[DFT (LDA)] ZnBi (No. 61), (001) face, slab thickness = 12.3 Å: surface formation energy = 0.29 J m⁻²
[DFT-PBE] Ba₂LaNbO₆ (No. 12), (010) face, slab thickness = 12.3 Å: surface formation energy = 0.91 J m⁻²
[MACE-MPA-0 (machine-learned potential)] Cs2KCrF6 (Fm-3m): average volume per atom = 19.9 Å^3/atom [measured: volume 18.25 Å³/atom (diffraction)]
[optB88-vdW] zircon-type ScAsO₄ (No. 141): average volume per atom = 11.9 Å^3/atom
[MACE-MPA-0 (machine-learned potential)] ordered Al₀.₂₅In₀.₇₅GaO₃ (No. 164): Debye temperature (elastic) = 492.9 K
[DFT-PBE] MgZn3S3Se (R3m), (11-20) surface, 5.9 Å film: calculated smallest valence-to-conduction band gap at the same k-point = 2.559 eV
[DFT (r2SCAN)] 3R-CuInO₂, (11-20) face, slab thickness = 9.9 Å: EA = 4.02 eV
[DFT-PBEsol] Fe2CoPd (P4/mmm), (110) surface, 7.6 Å film: magnetic moment per atom = 1.98 Bohr magnetons per atom
[PET-OMAD-S (machine-learned potential)] Ti₃Ta₂NbC₆ (No. 10): formation energy = -0.87 eV/atom
[DFT-PBE] ordered AlAs₀.₁₂₅P₀.₃₇₅Sb₀.₅ (No. 119): calculated VBM–CBM gap = 0.67 eV
[hybrid DFT (HSE06)] MnZnS2 (P3m1), (11-20) surface, 5.8 Å film (remark: not the ground state): valence band maximum below the vacuum level = 6.06 eV
[r2SCAN+rVV10] BiSb3Te6 (P1), Cl substituting for Te (site 3 of 6), 1 in 18 (remark: doubtful: it includes the strain energy of another functional's geometry): substitution energy = -0.55 eV
[WC] YScInN₃ (No. 156), Pb(In), 1 out of 4 (remark: doubtful: it includes the strain energy of another functional's geometry): substitution energy = 2.32 eV
[PBE+D3(BJ)] Sb2Se3 (Pnma), sheet, 1 layer: valence band maximum below the vacuum level = 5.17 eV [measured: Sb2Se3 (orthorhombic, Pbnm setting, Pnma): ionisation energy 5.13 eV ((100) face, XPS valence band edge and secondary electron cut-off)]
[r2SCAN+D3(BJ)] Al3GaO6 (Cm), Cd substituting for Al (site 3 of 3), 1 in 12: calculated largest energy gap near the Fermi level = 4.079 eV, calculated E_LUMO − E_HOMO = 0.120 eV [measured: Al3GaO6 (alloy, R-3c): band gap 7.88 eV (film, XPS energy-loss onset)]
[MACE-MPA-0+D3(BJ) (machine-learned potential)] ordered ScTa₀.₅Nb₀.₅O₄ (No. 71), (001) face, slab thickness = 3.4 Å: surface formation energy = 1.17 J m⁻²
[r2SCAN+D3(BJ)] body-centered tetragonal ZnO, (100) face, slab thickness = 8.3 Å: surface formation energy = 0.93 J m⁻²
[DFT (r2SCAN)] CoNi₃Si₈ (No. 65), V(Si)⁰ (next to 2 Co, 2 Ni and 6 Si), supercell of 24 atoms: density of states N(E) averaged over approximately E_F ± 0.4 eV = 0.256 states/eV per atom
[SevenNet-0 (machine-learned potential)] Li₂SrHfGe₂ (No. 189), V(Sr)⁰, relative to the pure elements, supercell of 36 atoms: ΔE_f = 1.59 eV
[DFT-PBEsol] MnCoNi₆ (No. 123), Ni(Co)⁰, supercell of 32 atoms: density of states N(E) averaged over approximately E_F ± 0.4 eV = 1.256 states/eV per atom, electron spin polarization in an energy window around E_F = -41.47 %, total spin moment per cell = 33.6 μB, maximum site-projected spin moment = 3.230 μB
[SCAN] ordered In₀.₇₅Al₀.₂₅Sb₀.₇₅As₀.₂₅ (No. 47), Cd(In) (site 2 of 2), 16.7% Cd-doped: density of states N(E) averaged over approximately E_F ± 0.4 eV = 0.486 states/eV per atom
[DFT (r2SCAN)] GeO, isolated sheet: EA = 2.89 eV
[DFT-PBE] HfTi₂N₃ (No. 155) (remark: doubtful: it includes the strain energy of another functional's geometry): formation energy = -1.31 eV/atom
[PBE+D3] SrFI (No. 129), isolated sheet, number of layers: 2: EA = 2.22 eV
[DFT-PBEsol] PdNiSi (No. 189), Ge(Si) (next to 3 Ni and 6 Pd), 16.7% Ge-doped: density of states N(E) averaged over approximately E_F ± 0.4 eV = 0.275 states/eV per atom
[rev-vdW-DF2] Ge₂BiSb₃Te₈ (No. 6), isolated sheet, number of layers: 2: ⟨d_NN⟩ = 2.981 Å, thickness between the outermost atoms = 25.09 Å, average interlayer spacing = 13.93 Å
[DFT-PBE] hexagonal La2O3 (P-3m1), under +2% of biaxial strain in the (0001) plane: calculated largest energy gap near the Fermi level = 3.666 eV, calculated E_LUMO − E_HOMO = 3.666 eV [measured: unstrained La2O3 (P-3m1): band gap 6.0 eV (indirect, approximate)]
[DFT-PBEsol] CoNi₂ (No. 164), (0001) face, slab thickness = 6.0 Å: ⟨d_NN⟩ = 2.425 Å, separation of the film's two opposite outermost atomic planes = 3.938 Å, smallest interatomic separation = 2.425 Å
[DFT-PBEsol] CsRbCd2Br6 (Fm-3m) (remark: doubtful): directionally averaged hole effective mass (harmonic mean) = 0.459 m₀
[DFT-PBE] 3R-TaS₂, isolated sheet, number of layers: 3: density of states N(E) averaged over approximately E_F ± 0.2 eV = 0.730 states/eV per atom
[DFT-PBEsol] Pb₃ZrSn₂O₉ (No. 38): formation energy = -1.84 eV/atom
[DFT-PBEsol] In2GaAlN4 (I-4), neutral Al vacancy, 32-atom cell, from the pure elements: ΔE_f = 9.55 eV